First-principles data

| Crystal | Space group | Case | Theory | Remark | Net magnetic moment [μB/atom] | experiment |
|---|---|---|---|---|---|---|
| rhombohedral LiVF3 | R-3 | -4.5% biaxial strain in the (0001) plane | PBEsol | - | 0.00 | - |
| CuO2 | Fd-3m | -2% biaxial strain in the (001) plane | PBEsol | - | 0.00 | - |
| hexagonal MnS | P6_3/mmc | at 6 GPa | LDA | - | 0.00 | - |
| orthorhombic YCrB3C | Pbam | - | PBE | - | 0.00 | - |
| trigonal SrCr2Ge2O8 | P-3 | - | PBE+U | - | 0.00 | - |
| orthorhombic FeGeSi | Fmmm | +3% biaxial strain in the (001) plane | TPSS | - | 0.00 | - |
| rhombohedral ordered EuGa0.5Al1.5 | R-3m | -2.25% biaxial strain in the (0001) plane | PBEsol | - | 2.31 | - |
| orthorhombic Mn2Fe3 | Fmmm | -1.2% uniaxial strain along [010] | PBEsol | - | 1.57 | - |
| FeOCl | - | atomically thin sheet | PW91 | - | 1.29 | - |
| rhombohedral RuCo3 | R-3m | - | optB88-vdW | - | 0.99 | - |
| monoclinic Ag2FeSiO4 | Pc | - | r2SCAN | - | 0.52 | - |
| tetragonal HfVO4 | P4/mmm | at 9 GPa | PBEsol | - | 0.17 | - |
| orthorhombic Na2ZnCoF7 | Ima2 | - | PBE+U | - | 0.00 | - |
| orthorhombic ordered CrP0.5As0.5 | Pmn2_1 | +1% uniaxial strain along [010] | TPSS | - | 0.45 | - |
| orthorhombic Li2CoCl4 | Cmmm | +0.5% uniaxial strain along [010] | PBEsol | - | 0.43 | unstrained Li2CoCl4 (Cmmm): saturation moment per atom = 0.34 μB (powder, in a saturating field, 2.5 K, SQUID magnetisation at 70 kOe) |
| orthorhombic V3Mn3Sn2 | Amm2 | -1.6% biaxial strain in the (001) plane | PBEsol | - | 0.35 | - |
| tetragonal MnFePtCo | P4mm | +1.2% biaxial strain in the (100) plane | PBEsol | doubtful | 0.00 | - |
| orthorhombic MgGdAl2 | Pnma | - | PBE+U | - | 1.92 | - |
| ScNi5 | P6/mmm | -2.4% uniaxial strain along [0001], other dimensions held | PBE | - | 0.25 | - |
| CaCoSiO4 | Pnma | - | PBE+U | - | 0.43 | - |
| monoclinic LiFeAs2O7 | C2 | on the lattice of LiScAs2O7 | vdW-DF-C09 | - | 0.45 | - |
| orthorhombic Ru11Co | Pmm2 | - | WC | - | 0.05 | - |
| CrCoSb4 | P2/m | - | PBE | - | 0.32 | - |
| orthorhombic Cr2V4O13 | Fmmm | - | PBE+U | - | 0.32 | - |
| orthorhombic Co3Cu2 | Immm | -1.6% uniaxial strain along [100] | LDA | - | 0.86 | - |
| Ni4SiGeO8 | F-43m | -4.5% biaxial strain in the (001) plane, other dimensions held | LDA | - | 0.57 | - |
| tetragonal FePtCo6 | P4/mmm | +3.6% shear strain between [001] and [100] | PBEsol | - | 1.60 | - |
| tetragonal La2Ag2V3O10 | I4/mmm | - | PBE+U | - | 0.18 | - |
| hexagonal SbVSe4 | P-6m2 | +1% biaxial strain in the (0001) plane | PBE+D3(BJ) | - | 0.15 | - |
| monoclinic Fe3Se4 | C2/m | spins alternating (010) planes | PBEsol | - | 0.00 | Fe3Se4 (C2/m): saturation moment per atom = 0.1671 μB (powder, experimental value quoted from Tewari 2020) |
| orthorhombic WTi2VO8 | C222 | - | PBE | - | 0.21 | - |
| NaNiO2 | P21/c | +2% biaxial strain in the (001) plane | PBEsol | - | 0.25 | - |